MnCoPtNi in Pmmm, +1.5% biaxial strain in the (001) plane; LDA; net moment: 1.42 μB per atom
wurtzite indium monophosphide, (101̄0) plane strained biaxially by -4.5%; PBEsol+D3(BJ); computed smallest direct gap: 0.502 eV [measured: InP (P63mc): band gap = 1.42 eV (nanostructure, 300 K, photoluminescence)]
Ca3ZnAl3Ga2 in P-62m; HSE06; computed band gap: 0.00 eV
TiVC in Cmmm, orthorhombic; r²SCAN+SOC; density of states within about 0.2 eV of the Fermi level: 0.533 states/eV per atom
barium disulfide (BaS₂) in Immm, orthorhombic; GAM (remark: without LO-TO splitting); top optical phonon: 534 cm⁻¹ [measured: BaS2 (C2/c): highest zone-centre phonon = 474 cm⁻¹ (nanostructure, Raman)]
Ba₂SeH₂ in P3̄m1, trigonal; LDA; energy of formation: -1.19 eV per atom
Ir₅Pt in Cmmm, orthorhombic, (001) plane strained biaxially by -1%; WC; computed band gap: 0.00 eV
Ca₃Ag in P6̄m2, hexagonal; HSE06 (remark: without LO-TO splitting); top optical phonon: 153 cm⁻¹